FeTe2O5Cl (P21/c): theory against experiment

Volume: experiment: 16.14 Å³/atom (291 K, diffraction) | calculated: r2SCAN+U+rVV10 15.98 Å³/atom